CdPSb (C2, monoclinic), ε_[100] = +1.5%, uniaxial | hybrid DFT (HSE06) | calculated bandgap energy: 0.66 eV
Al₃As₂LiSe₂ (P4̄m2, tetragonal) | LC-ωPBE | calculated minimum direct energy gap: 7.226 eV
θ-aluminum(III) oxide (C2/m, monoclinic), ε_[100] = +2.4%, uniaxial | PET-OMAD-S (machine-learned potential) | cell volume per atom: 9.5 Å³/atom; vs measured: unstrained Al2O3 (C2/m): volume 9.37 Å³/atom (diffraction)
nickel germanide Ni₇Ge (Fm3̄m, cubic), (001) plane strained biaxially by +3.6% | DFT (r2SCAN) | lowest ω_opt(Γ) (< 0 if imaginary): 93.09 cm^-1
CsBC (P63/mmc) | WC | cell volume per atom: 14.6 Å³/atom
Mg4Zn2S4TeSe (Cm), +4.5% shear strain between [001] and [010] | hybrid DFT (HSE06) | calculated bandgap energy: 3.44 eV
silver indium antimonide AgIn₄Sb (C2/m, monoclinic) | DFT (PBEsol) | DOS within ~0.2 eV of EF: 0.450 states/eV per atom | direction-averaged ωp: 7.499 eV | direction-averaged ρλ: 9.688 10⁻¹⁶ Ω m²
rubidium lithium rhodium bromide Rb₂LiRhBr₆ (P3̄m1, trigonal), ε_[112̄0] = +2%, uniaxial | DFT (PBEsol) | strain energy Es: 0.759 meV/atom | σ_uniaxial (tensile > 0): 0.398 GPa
Al₅GaP₃Sb₃ (Pmm2, orthorhombic) | DFT (r2SCAN) | directionally averaged hole effective mass (harmonic mean): 0.267 m_0 | shear modulus (VRH average): 41.49 GPa | E_VRH: 103.8 GPa | Poisson's ratio (Voigt–Reuss–Hill average): 0.251 | empirical Vickers hardness estimate: 6.264 GPa
H₂HfSe (R3m, rhombohedral), (0001) plane strained biaxially by -1.5% | rev-vdW-DF2 | cell volume per atom: 11.5 Å³/atom
Ta-Nb-Mo compound TaNb₇Mo₄ (I4/mmm, tetragonal) | HSE03 | calculated bandgap energy: 0.00 eV
gallium aluminum nitride GaAl₂N₃ (P4/nmm, tetragonal), (110) plane strained biaxially by -2.4% | DFT (PBEsol) | cell volume per atom: 8.4 Å³/atom
barium cadmium oxide BaCd₂O₃ (Immm, orthorhombic) | DFT (PBEsol) | elastic Debye temperature θD: 300.2 K
BiGeTe₃ (P3̄1m, trigonal) | SCAN+rVV10 (remark: doubtful) | conduction-band effective mass: 0.08 m_0
KNbTe2 (P-6m2) | SCAN (remark: doubtful) | directionally averaged hole effective mass (harmonic mean): 0.824 m_0
discandium carbide (R3̄m, rhombohedral) | DFT (r2SCAN) (remark: without LO-TO splitting) | highest-frequency Γ mode without LO–TO splitting: 476 cm^-1